Computed values

* triclinic Ga3Al3PAs5 (P1), Si at the As position (site 2 of 5), 1-in-10 replacement: DFT-HSE06 computed maximum bandgap in the neighbourhood of the Fermi energy 1.532 eV, computed HOMO-LUMO energy gap ΔEHL 0.000 eV
* epsilon-InSe: HSE06+D3(BJ) computed maximum bandgap in the neighbourhood of the Fermi energy 1.139 eV, computed HOMO-LUMO energy gap ΔEHL 1.139 eV [measured: band gap 1.31 eV (4 K, near-band-edge photoluminescence peak)]
* monoclinic Nb2WS5Se (Cm), 2D slab, 1L: OFR2 (remark: doubtful) work function φ 5.87 eV
* rhombohedral Y8C3N (R-3m), Hf at the Y position (next to 2 C and 1 N), Hf doping level: 3.12%: SCAN+rVV10 electronic density of states near the Fermi level (within about 0.4 eV) 0.696 states/eV per atom